First-principles data

Compound, Symmetry, Case, Functional, Remark, Volume [Å³ per atom], expt.
MgCdS2, R3m, +1.5% biaxial strain in the (0001) plane, r²SCAN, -, 24.4, -
monoclinic VPt2Ni2, C2/m, -, vdW-DF3-opt1, -, 12.8, -
hexagonal RbBeAs, P-6m2, -, GGA-PBEsol, -, 23.9, -
monoclinic HfRuIBr5, Cm, -, HSE06+D3, -, 31.9, -
rhombohedral Zn2SiGeSe6, R3, -1.5% [0001] uniaxial strain, rVV10, -, 22.8, -
tetragonal CaCo2Si2, I4/mmm, +3% [110] uniaxial strain, DFT-LDA, -, 14.4, -
B2 VRu, Pm-3m, -, GGA-PBEsol, -, 13.1, volume = 13.50 Å³/atom (diffraction)
orthorhombic K3F2Br, Immm, +1.5% [100] uniaxial strain, HSE, -, 26.1, -
tetragonal Sc2O2ClI, P4mm, -, r²SCAN, -, 19.2, -
orthorhombic Na2V2Br5Cl, Amm2, -, r²SCAN, not the ground state; doubtful: two programs disagree under PBEsol, 29.7, -
triclinic Y2Cu2Sn2Se5S, P1, -, GGA-PBEsol, -, 22.5, -
tetragonal CuIn2AsSe2, I-4m2, -, HSE, -, 26.0, -